DFT results

| compound | symmetry | theory | V/N [Å³ per atom] | measured |
|---|---|---|---|---|
| PbU$_2$O$_2$ | I4/mmm | r2SCAN | 20 | - |
| HgGe$_5$Si$_2$As$_2$ | I-4m2 | r2SCAN | 23 | - |
| AcTaO$_4$ | P2$_1$/c | r2SCAN | 14 | - |
| diamond cubic Si | Fd-3m | r2SCAN | 20 | volume = 20.02 Å³/atom (298 K, diffraction) |